Calculated properties

| formula | space group | system | functional | result | experiment |
|---|---|---|---|---|---|
| scrutinyite-type SnO2 | - | - | HSEsol | calculated direct gap Eg,dir 3.081 eV; median of the optical transition energies 10.86 eV | SnO2 (Pbcn): band gap 3.74 eV (film, optical transmission) |
| B5PAs3Sb | R3m | +1% biaxial strain in the (0001) plane | hybrid DFT (HSE06) | calculated direct gap Eg,dir 2.134 eV | - |
| C3H12GaN | No. 160 | - | PBEsol+D3 | calculated direct gap Eg,dir 5.640 eV | - |
| tetragonal BaTiO3 | P4mm | - | SOGGA | calculated direct gap Eg,dir 2.128 eV | smallest direct gap 3.05 eV (tetragonal, single crystal, 298 K, from k^2 extrapolation, optical absorption edge) |